Within PET-OMat-S (machine-learned potential), ScRhAg2 (I4/mmm) (remark: without LO-TO splitting) is found to have an ω_max(Γ) of 213 cm^-1. SnGeO2 (P4mm) (-1.5% biaxial strain in the (001) plane) was studied in r²SCAN+rVV10, where its E_strained − E_unstrained equals 4.972 meV atom⁻¹ and its mean in-plane stress (negative in compression) equals -3.585 GPa. Within r²SCAN-L, B2 RuAl (+1% biaxial strain in the (110) plane, other dimensions held) is found to have an electronic density of states near the Fermi level (within about 0.2 eV) of 0.836 states/eV per atom, a Fermi-surface average of v_F of 5.305 10⁵ m/s, an E_strained − E_unstrained of 3.792 meV atom⁻¹ and a mean in-plane stress (negative in compression) of 4.727 GPa. Within Stillinger-Weber (force field), ordered Cd0.25Hg0.25Zn0.5S (P3m1) is found to have a mean atomic volume of 22.2 Å³/atom. Within GFN1-xTB (tight binding), brookite (TiO2) (+6.75% shear strain between [100] and [001]) is found to have a lowest optical-branch frequency at the BZ center (negative for an imaginary mode) of 84.95 cm^-1. Within PET-OMat-S (machine-learned potential), Cu3Ti (Fm-3m) is found to have an E_form of -0.07 eV/atom. ordered Mg0.5Hg0.5S (Pmc21) was studied in HSEsol, where its computed bandgap equals 2.18 eV. ordered Ga0.4Al0.6N (R3m) was studied in GGA-PBEsol, where its lowest optical-branch frequency at the BZ center (negative for an imaginary mode) equals 105.3 cm^-1, its direction-averaged optical dielectric constant equals 5.102, its mean phonon thermal conductivity κ_ph at a temperature of 300 K equals 111.5 W m⁻¹ K⁻¹, its κ_ph(300 K) perpendicular to the c axis equals 140.0 W m⁻¹ K⁻¹, its average lattice thermal conductivity of the isotopically pure crystal at 300 K equals 119.5 W m⁻¹ K⁻¹ and its static refractive index n(0) averaged over directions equals 2.259. GaAlB3N5 (R3m) was studied in PET-MAD-S 1.6 (machine-learned potential), where its E_form equals -0.91 eV/atom. SrCu2O3 (Pmmn) (-1% uniaxial strain along [001]) was studied in MACE-MPA-0 (machine-learned potential), where its lowest optical-branch frequency at the BZ center (negative for an imaginary mode) equals 21.32 cm^-1. α-KHF2 (I4/mcm) was studied in GGA-PBEsol, where its electron effective mass equals 0.56 mₑ. SrSn2Sb2 (R-3m) was studied in GGA-PBEsol, where its mean atomic volume equals 36.3 Å³/atom. Within r²SCAN+D3(BJ)-ATM, ordered Mg0.25Zn0.75S (Pm) is found to have a computed min. direct gap of 2.997 eV. In experiments on Mg0.25Zn0.75S (alloy, P63mc), the band gap is 3.95 eV (film, 300 K, optical transmission). Within GW (G0W0 from r²SCAN), MgS2 (Pa-3) (+2% biaxial strain in the (001) plane) is found to have a computed bandgap of 4.29 eV. Within r²SCAN, CaCdSi (P4/nmm) (remark: doubtful) is found to have a resistivity ρ at 300 K of 78.6 micro-ohm cm. La2Al3Ge (P-6m2) (on the lattice of Sr2Al3Ge) was studied in GGA-PBEsol, where its ρλ along the c-axis equals 29.23 10⁻¹⁶ Ω m².